Computed values

Task: estimate the MACE-MPA-0 (machine-learned potential) result for Mg2HgS2Te (Imm2).
Answer: formation enthalpy -0.9 eV atom⁻¹

Q: What does r2SCAN+D3(BJ) give for C14H12N2Se4 (P-1)?
A: The ρ is 2.502 g cm⁻³, the average nearest-neighbor distance ⟨d_NN⟩ is 1.214 Å, the length of lattice vector a is 3.148 Å, the unit-cell edge length b is 9.327 Å, the c-axis lattice parameter is 12.67 Å and the mean radius of the first coordination shell around the selenium site is 1.875 Å.

Q: What does MACE-MPA-0 (machine-learned potential) give for Cd5HgS5Te (P3m1)?
A: The bulk modulus B_0 is 45 GPa.

Q: What does DFT-r2SCAN give for Mg4La4CdAg3In4 (#215)?
A: The formation enthalpy is -0.4 eV atom⁻¹.

Task: estimate the PBEsol+SOC result for BeHg2Se2Te (#156).
Answer: calculated band gap E_g 0.0 eV

Q: What does DFT-PBEsol give for Sc5Ta4S (#139)?
A: The calculated band gap E_g is 0.0 eV.

In experiments on Ta2O5 (Pmmm), the volume is 12.73 Å³/atom (diffraction).
Task: estimate the PET-OMat-S (machine-learned potential) result for Ta2O5 (C2/m).
Answer: volume 19 Å³ per atom

Task: estimate the DFT-r2SCAN result for NaTl2TaSe4 (#121).
Answer: formation enthalpy -0.9 eV atom⁻¹

Q: What does DFT-r2SCAN give for TiInSn (#63)?
A: The volume is 21 Å³ per atom.

Task: estimate the DFT-r2SCAN result for Ni5PdAl2 (#139).
Answer: volume 12 Å³ per atom

Task: estimate the DFT-r2SCAN result for ordered LaSc1.5Ga0.5N3 (#6).
Answer: formation enthalpy -1.5 eV atom⁻¹

Task: estimate the DFT-r2SCAN result for AgCuNiSn (#47) (in the unit cell of AgCuPdSn).
Answer: average nearest-neighbor distance ⟨d_NN⟩ 2.772 Å and avg. NN distance at the Ni site (12 neighbors) 2.849 Å

Q: What does DFT-PBEsol give for Mn2CoN (#187) (in the unit cell of Mn2IrN)?
A: The DOS within ~0.2 eV of E_F is 1.072 states/eV per atom, the average v_F is 2.092 10⁵ m/s, the spin polarization P close to the Fermi level is 24.56 % and the largest atomic spin magnetic moment is 1.386 μ_B.

Task: estimate the SG4 result for Ti2Ta5 (#139) ((100) in-plane biaxial strain of -2.4%).
Answer: DOS within ~0.2 eV of E_F 1.640 states/eV per atom, strain energy E_s 13.49 meV/atom and mean in-plane stress σ_∥ (positive = tensile) -4.616 GPa

Q: What does PBEsol+DMFT give for BaSrScFeO6 (#216) (in the unit cell of BaSrScTiO6)?
A: The largest persistent d-electron local moment in the paramagnet is 2.975 μ_B and the maximum equal-time d-shell moment is 3.227 μ_B.

Q: What does DFT-PBEsol give for Ti2WFe3 (#123)?
A: The volume is 13 Å³ per atom.

Q: What does PET-OMAD-S (machine-learned potential) give for CaZn (Pm-3m)?
A: The longitudinal acoustic velocity (polycrystalline average) is 4.354 km s⁻¹, the polycrystalline transverse sound velocity is 2.588 km s⁻¹ and the Debye temperature (elastic) is 297.8 K.

Q: What does rVV10 give for antimony(III) iodide (#162)?
A: The Hill-averaged shear modulus G_H is 7.27 GPa, the E_Hill is 18.75 GPa, the elastic modulus C11 is 30.29 GPa, the elastic modulus C12 is 10.20 GPa and the elastic modulus C13 is 8.09 GPa.

Q: What does MACE-MPA-0+D3(BJ) (machine-learned potential) give for Li9NTe3 (#221) (remark: without LO-TO splitting)?
A: The top zone-centre optical mode is 479 1/cm.

Task: estimate the DFT-PBEsol result for Ni8AgAu3 (#187).
Answer: spectral reflectance at 589 nm 64.22 %, refractive index at 589 nm 2.259, extinction coefficient at 589 nm 3.825, refractive index at 193 nm 1.420 and extinction coefficient at 193 nm 1.597

Q: What does DFT-PBEsol give for Sc3Hf2TaCo6 (#65) (in the unit cell of Sc3Hf2TaIr6)?
A: The net spin moment is 0.1 μB per atom.

Q: What does DFT-PBEsol give for ordered Al0.5Ga1.5Sn2O7 (#1)?
A: The calculated E_g^dir is 1.637 eV.

Q: What does PBE0 give for Ag2PbSiO4 (#82) (under 16 GPa)?
A: The calculated E_g^dir is 3.199 eV.

Measurements on C2H2N2S2 (Pbca) at ambient pressure find a volume of 14.53 Å³/atom (296 K, diffraction).
Task: estimate the r2SCAN+D3(BJ)-ATM result for C2H2N2S2 (#61) (under 1.5 GPa).
Answer: volume 13 Å³ per atom